First-principles data

Crystal; Symmetry; Case; Functional; Average volume per atom [A^3/atom]; experiment
SiGe3; P-4m2; -; GGA-PBEsol; 22.2; -
Mo2SiN; P4/mmm; -; PET-OMat-S (machine-learned potential); 13.1; -
hafnium(IV) silicate (HfSiO4); P-6m2; (0001) in-plane biaxial strain of -1.5%; PET-OMAD-S (machine-learned potential); 22.6; unstrained HfSiO4 (I41/amd): volume = 10.73 Å³/atom (diffraction)
ScGe2SbTe5; P3m1; -; rev-vdW-DF2; 29.1; -